| formula | symmetry | system | theory | remark | result | experiment |
|---|---|---|---|---|---|---|
| hexagonal InO$_3$Tb | P6$_3$cm, No. 185 | - | HSEsol | 4f levels left out | calculated E$_g$ 3.6 eV | - |
| Co3O4 | Fd-3m | - | B3LYP | in its own antiferromagnetic order | net magnetic moment μ 0.0 Bohr magnetons per atom | - |
| cubic BaO$_3$Ti | - | - | rev-vdW-DF2 | - | mean atomic volume 13 Å^3/atom | volume 13.14 Å³/atom (298 K, diffraction) |
| pyrochlore Hf$_2$La$_2$O$_7$ | Fd-3m, No. 227 | - | r2SCAN0 | the highest of several | ω$_{LO}$(q → 0) 669 cm^-1 | - |
| L21 Cu$_2$InMn | - | - | PBEsol | - | formation energy from the elements 0.1 eV per atom | - |
| CsCl-type TlI | Pm-3m | - | r2SCAN | - | length of lattice vector a 4.245 Å | a = 4.2 Å (CsCl type, 298 K) |
| I$_5$LaO$_{16}$V | P2$_1$/c, No. 14 | - | vdW-DF2 | - | V spin moment 0.67 μ_B | - |
| α-CsCl | Pm-3m | - | rVV10 | - | length of lattice vector a 4.097 Å | a = 4.12 Å |
| rock-salt CoO | Fm-3m, No. 225 | - | PET-OMATPES (a learned potential that was trained on r2SCAN), at its own relaxed structure and not DFT's | - | mean atomic volume 9 Å^3/atom | volume 9.71 Å³/atom (diffraction) |
| Cu$_3$N | Pm-3m, No. 221 | - | BLYP | - | highest Γ-point phonon frequency including LO-TO splitting 588 cm^-1; ω$_{LO}$(q → 0) 588 cm^-1 | - |
| PrNi | Cmcm | - | optB88-vdW | - | mean atomic volume 22 Å^3/atom | volume 22.06 Å³/atom (diffraction) |
| BaMnO$_3$ | P6$_3$mc, No. 186 | lattice parameters and atomic positions from r2SCAN+U | G₀W₀@r2SCAN | - | calculated minimum vertical gap between the valence and conduction bands 4.18 eV | - |
| Li2ZnGe | F-43m | - | revPBE+D3 | - | length of lattice vector a 5.943 Å | a = 6.123 Å (cubic, single crystal, 298 K, single-crystal X-ray diffraction) |
| Ag2MoO4 | Fd-3m | - | RPBE | - | mean atomic volume 16 Å^3/atom | volume 14.45 Å³/atom (298 K, diffraction) |
| γ-TiAl | P4/mmm | - | SCAN | in its own antiferromagnetic order | net magnetic moment μ 0.0 Bohr magnetons per atom | - |
| tetragonal PbTiO3 | P4mm | - | rVV10 | - | length of lattice vector a 3.885 Å; c 4.510 Å | a = 3.904, c = 4.152 Å (tetragonal perovskite, 300 K) |